Calculated properties

wolframite NiWO4, (001)-plane biaxial strain: +1% by HSE06 hybrid DFT (remark: not the ground state; without LO-TO splitting) => maximum zone-center phonon frequency (no LO-TO splitting) 907 cm-1; vs experiment: unstrained NiWO4 (monoclinic wolframite, P2/c): highest zone-centre phonon 892 cm⁻¹ (single crystal, 300 K, polarized Raman scattering)
Ge3 O14 Si1 Y4 in No. 6 by r2SCAN meta-GGA => volume per atom 13 A^3/atom
Au4 B1 Mg2 Sc2 in No. 139 by PET-OMat-S (machine-learned potential) => volume per atom 18 A^3/atom
Ca4 S1 Se3 in No. 123 by r2SCAN meta-GGA => volume per atom 25 A^3/atom
ilmenite-type ZnSnO3 in R-3 by DFT (PBEsol) => density 6.729 g cm⁻³, average nearest-neighbor distance 2.033 angstrom, unit-cell parameter a 5.315 angstrom, unit-cell edge length c 14.04 angstrom, ⟨d⟩ from the Sn site to its 6 NNs 2.089 angstrom; vs experiment: a = 5.284, c = 14.091 Å (powder, X-ray diffraction)
Co1 Rh1 Ta1 in No. 12, (001)-plane biaxial strain: -0.5% by HSE06 hybrid DFT => calculated energy gap 0.0 eV
Al2 B1 In1 Sb4 in No. 160 by r2SCAN meta-GGA => volume per atom 28 A^3/atom
C3 Ge1 Si4 in No. 215, pressure: 8 GPa by MACE-MPA-0 (machine-learned potential) => volume per atom 12 A^3/atom
Cu1 La1 Sr2 in No. 99 by mBEEF => electronic DOS in a window of about ±0.2 eV centered on the Fermi energy 1.151 states/eV per atom
Au1 Cs1 Hg1 Te2 in No. 67 by MS2 (remark: doubtful: it includes the strain energy of another functional's geometry) => formation energy -0.5 eV per atom
Ga2 S1 Te1 in No. 164 by HSE06+D3 => lowest q = 0 optical phonon frequency ν_opt (minus sign if imaginary) 13.14 cm-1
C4 Ti3 V1 in No. 65 by PET-OMat-S (machine-learned potential) => lowest q = 0 optical phonon frequency ν_opt (minus sign if imaginary) 195.7 cm-1
B19 TiPt in No. 51, (001)-plane biaxial strain: -2% by DFT (PBEsol) => lowest q = 0 optical phonon frequency ν_opt (minus sign if imaginary) 69.28 cm-1
Co8 Pd1 in No. 139 by OFR2 => electronic DOS in a window of about ±0.2 eV centered on the Fermi energy 0.984 states/eV per atom, spin polarisation of the electronic states near the Fermi level -71.44 %, maximum spin magnetic moment on a single atom 1.784 μ_B
HfPdZnSi2 in I-4m2 by PET-OMat-S (machine-learned potential) => elastic stiffness coefficient c44 51.90 GPa, VRH Poisson's ratio 0.344, aggregate compressional wave velocity VP 4.963 km s⁻¹, shear sound speed (polycrystalline) 2.422 km s⁻¹, ΘD (elastic) 324.2 K
Ga1 Se1 in No. 225 by rev-vdW-DF2 => formation energy -0.4 eV per atom; vs experiment: Ga1 Se1 (phase not stated): formation enthalpy -146.4 kJ/mol, or -0.7587 eV/atom (298 K)
K3HCl2 in P-3m1, +1.5% uniaxial strain along [11-20] by r2SCAN meta-GGA => unit-cell parameter a 4.322 angstrom, unit-cell edge length c 10.58 angstrom, density 1.819 g cm⁻³, average nearest-neighbor distance 3.022 angstrom, d_min(Cl–first shell) 3.117 angstrom, longest Cl bond length in the first coordination shell 3.126 angstrom
Pb3 Se2 Sn1 Te2 in No. 160 by HSE06 hybrid DFT (remark: doubtful: it includes the strain energy of another functional's geometry) => formation energy -0.5 eV per atom
Al1 Co1 Pt1 Ta1 in No. 99 by HSE06 hybrid DFT => electronic DOS in a window of about ±0.2 eV centered on the Fermi energy 0.223 states/eV per atom, mean carrier speed at the Fermi energy 6.391 10⁵ m/s
As4 Cd2 Ge1 Sn1 in No. 82 by r²SCAN+D3(BJ)-ATM => volume per atom 26 A^3/atom
Cd2 Ge1 P4 Sn1 in No. 82, (100)-plane biaxial strain: +2.4% by r2SCAN meta-GGA => calculated smallest direct gap 0.816 eV
SrGeNb2O8 in C2/m by DSH => calculated smallest direct gap 7.669 eV
In1 N3 Sc2 in No. 63 by HSE06 hybrid DFT => volume per atom 12 A^3/atom
Hf1 Li1 Rh1 Si1 in No. 216 by DFT-LDA => hole effective mass mh* harmonically averaged over directions 0.918 m_e, G_VRH 81.97 GPa, Young's modulus E in the Hill approximation 212.2 GPa, elastic stiffness coefficient c11 239.3 GPa, elastic stiffness coefficient c12 138.6 GPa